{"compound": "PrCuCd", "space_group": "P-62m", "method": "r²SCAN", "atomic volume [A^3/atom]": 22.6}
{"compound": "NiTaO(PO4)2", "space_group": "Pnma, orthorhombic", "method": "r2SCAN+U", "atomic volume [A^3/atom]": 13.4}
{"compound": "C23H14O3", "space_group": "P-1, triclinic", "method": "r2SCAN+rVV10", "atomic volume [A^3/atom]": 9.9}
{"compound": "ordered ZrPdCuIn0.5Ga0.5", "space_group": "P-4m2, tetragonal", "method": "r²SCAN", "atomic volume [A^3/atom]": 16.4}
{"compound": "ZrIr2In7", "space_group": "I4/mmm, tetragonal", "method": "r²SCAN", "atomic volume [A^3/atom]": 21.7}
{"compound": "Ba2B6O9(OH)4", "space_group": "P21, monoclinic", "method": "r²SCAN", "atomic volume [A^3/atom]": 9.9, "experiment": "volume 9.86 Å³/atom (296 K, diffraction)"}
{"compound": "Hf6PtAu", "space_group": "Pm-3", "method": "r²SCAN", "atomic volume [A^3/atom]": 19.8}
{"compound": "Ta2Cr4Zn3C3", "space_group": "C2/c", "method": "r²SCAN", "atomic volume [A^3/atom]": 11.9}
{"compound": "BaSnO3", "space_group": "P21/c, monoclinic", "method": "r²SCAN", "atomic volume [A^3/atom]": 15.1, "experiment": "BaSnO3 (Pm-3m): volume 13.87 Å³/atom (diffraction)"}
{"compound": "Pr4B4O11F2", "space_group": "C2/c, monoclinic", "method": "r²SCAN", "atomic volume [A^3/atom]": 11.1}
{"compound": "Ti3VPt12", "space_group": "P4/mmm, tetragonal", "method": "r²SCAN", "atomic volume [A^3/atom]": 15.0}
{"compound": "Pt3Ge2", "space_group": "Pnma, orthorhombic", "method": "r²SCAN", "atomic volume [A^3/atom]": 16.1, "experiment": "volume 15.83 Å³/atom (diffraction)"}